Simulation summary

When cubic CaHfPb2O6 [#216] is calculated with r2SCAN, the mean atomic volume is 14.3 Å³ per atom.
When trigonal Nb2Ta2SSe7 [#156] is calculated with r²SCAN+D3(BJ), the mean atomic volume is 21.6 Å³ per atom.
When TaWZr2C4 [R-3m] is calculated with PET-MAD-S 1.6 (machine-learned potential), the mean atomic volume is 11.8 Å³ per atom.
We ran r²SCAN+D3(BJ) on rhombohedral Ga2SeS [#160] (33% unlike-species pairs, R3m ordering) and found that its mean atomic volume is 23.0 Å³ per atom.
When orthorhombic Rh2ZnPdBi8 [#69] is calculated with r²SCAN+D3(BJ)-ATM, the mean atomic volume is 25.7 Å³ per atom.
When monoclinic W2S3 [#11] is calculated with GFN1-xTB (tight binding), the mean atomic volume is 17.1 Å³ per atom.
When cubic LiTiIrSn [#216] is calculated with LDA, the mean atomic volume is 14.8 Å³ per atom.
We ran GFN1-xTB (tight binding) on tetragonal CoSi2 [#140] and found that its mean atomic volume is 13.1 Å³ per atom. Experiment gives CoSi2 (Fm-3m) a volume of 12.87 Å³/atom (diffraction).